vdW-DF2 run on HIrSSe (R3m) finished: C44 = -1.88 GPa
r²SCAN run on HfIn2MgO6 (R3), -4.5% [11-20] uniaxial strain, lateral dimensions fixed finished: lowest zone-center optical phonon frequency (negative if imaginary) = 128.8 1/cm
PET-OMat-S (machine-learned potential) run on Zn2La3Ba (P4mm) finished: isotropic shear modulus μ (Hill approximation) = 14.98 GPa, Young's modulus (Voigt–Reuss–Hill average) = 37.37 GPa, C11 = 43.15 GPa, C12 = 20.51 GPa, C13 = 16.38 GPa, C33 = 32.32 GPa
HSE06 run on YCdCsF6 (P312) (remark: doubtful) finished: hole effective mass mh* harmonically averaged over directions = 5.909 mₑ
PET-MAD-S 1.6 (machine-learned potential) run on Ca3AuN (Pm-3m) (remark: without LO-TO splitting) finished: top zone-centre optical mode = 340 1/cm
PBEsol run on AgCd2BaSi (I4mm) finished: C33 = 94.07 GPa, C44 = 35.33 GPa, ħω_p (directional average) = 4.618 eV, ħω_p,ab = 4.276 eV, Drude ħω_p (c-axis component) = 5.235 eV, orientation-averaged ρλ product = 17.40 10⁻¹⁶ Ω m²
PET-MAD-S 1.6 (machine-learned potential) run on Al2La2S (R-3m) finished: C44 = 42.70 GPa, isotropic Poisson ratio (VRH) = 0.264, speed of sound (longitudinal, polycrystalline) = 4.969 km s⁻¹, polycrystalline transverse sound velocity = 2.813 km s⁻¹, Debye temperature from elastic constants = 314.7 K
PBEsol run on NiSrTeO6 (P312) (remark: doubtful) finished: mean clamped-ion dielectric constant = 5.471, mean long-wavelength refractive index = 2.339
N12-SX run on Al2PAs (R-3m) finished: calculated lowest direct bandgap = 1.336 eV
r²SCAN run on Mg4Hg2SeTe5 (P3m1) finished: V/N = 33.3 Å³/atom
r²SCAN run on LaSc2NC2 (P-3m1) finished: lowest zone-center optical phonon frequency (negative if imaginary) = 118.3 1/cm
r²SCAN run on Ta2NbWRu2 (Cmmm), at 5 GPa finished: largest Ta–ligand distance in the first coordination shell = 2.729 Å, relative volume change = -1.828 %
HISS run on NiZr3O (Cmcm), ε_biax = -1% in the (001) plane finished: V/N = 15.7 Å³/atom
PBEsol+D3 run on Al2BAs3 (Imm2), +1% (100) biaxial strain, out-of-plane dimension fixed finished: calculated E_gap = 0.59 eV
r²SCAN run on WGe2 (tungsten digermanide) (I4/mmm), under uniaxial strain of +0.5% in the [110] direction finished: V/N = 15.1 Å³/atom
HSE06 run on Ga2Ru2YC (P4/mmm), in the unit cell of YFe2Ga2C finished: N(E) within ~0.2 eV of EF = 0.425 states/eV per atom
r²SCAN run on SnAg2Au3 (R32), in the unit cell of Au3In2Sn finished: N(E) within ~0.2 eV of EF = 0.343 states/eV per atom, ħω_p (directional average) = 4.870 eV, ħω_p,ab = 4.795 eV, Drude ħω_p (c-axis component) = 5.016 eV, orientation-averaged ρλ product = 17.59 10⁻¹⁶ Ω m², resistivity–mean free path product in the basal plane = 18.91 10⁻¹⁶ Ω m²
r2SCAN+D3(BJ)-ATM run on VSr3AsO8 (R3m) finished: ΔEf = -2.86 eV atom⁻¹
PET-OMAD-S (machine-learned potential) run on Zr3MgN (Pmmm) finished: lowest zone-center optical phonon frequency (negative if imaginary) = 134.6 1/cm
optB88-vdW run on Cu5Co (P4/mmm), under uniaxial strain of +2.25% in the [001] direction finished: total magnetic moment per atom = 0.27 μB/atom
PET-MAD-S 1.6 (machine-learned potential) run on LaHS2 (P21/m), under uniaxial strain of -2% in the [100] direction finished: lowest zone-center optical phonon frequency (negative if imaginary) = 50.39 1/cm
r2SCAN-L run on Cr7Mo (I4/mmm) finished: N(E) within ~0.2 eV of EF = 0.708 states/eV per atom
r2SCAN+rVV10 run on MnSiO3 (R-3), -0.8% biaxial strain in the (0001) plane finished: calculated lowest direct bandgap = 3.544 eV
r²SCAN run on Cd6TeSe5 (P31m) finished: hole effective mass mh* harmonically averaged over directions = 0.269 mₑ, highest phonon frequency at q = 0 for the cell used in the calculation = 187.8 1/cm, alloy formation enthalpy from the P63mc parent compounds CdSe and CdTe = 5.407 meV per atom
rVV10 run on Pt3S2Se4 (P3m1), in the unit cell of Sn3S2Se4 finished: calculated E_gap = 0.39 eV
MS2 run on In5GaAs6 (P31m) (remark: doubtful: it includes the strain energy of another functional's geometry) finished: ΔEf = -0.24 eV atom⁻¹
PBEsol run on ZnAuPtSr (R3m) finished: N(E) within ~0.2 eV of EF = 0.318 states/eV per atom, average Fermi velocity = 6.862 10⁵ m/s
r²SCAN run on Ni2CaAs2 (I4/mmm), in the unit cell of CaRu2As2 finished: N(E) within ~0.2 eV of EF = 0.555 states/eV per atom, ħω_p (directional average) = 4.419 eV, ħω_p,ab = 4.347 eV, Drude ħω_p (c-axis component) = 4.559 eV, orientation-averaged ρλ product = 13.13 10⁻¹⁶ Ω m², resistivity–mean free path product in the basal plane = 13.23 10⁻¹⁶ Ω m²; vs lab value: unstrained Ni2CaAs2 (I4/mmm): plasma energy 4.34 eV (single crystal, in the basal plane, 300 K, ab-plane reflectance)
WC run on ZnCu2Au (I-4m2) finished: N(E) within ~0.2 eV of EF = 0.283 states/eV per atom, average Fermi velocity = 11.48 10⁵ m/s
HSE06 run on Al3GaIn2P6 (P31m) finished: V/N = 22.1 Å³/atom
PBEsol run on Bi2GeO5 (Cmc21), +3% (001) biaxial strain, out-of-plane dimension fixed finished: energy difference ΔE with respect to the unstrained lattice = 14.56 meV per atom, average in-plane normal stress (+ tensile, − compressive) = 4.869 GPa
GW (G₀W₀@PBE) run on half-Heusler titanium cobalt antimonide (F-43m), ε_biax = +2.4% in the (001) plane finished: calculated lowest direct bandgap = 1.964 eV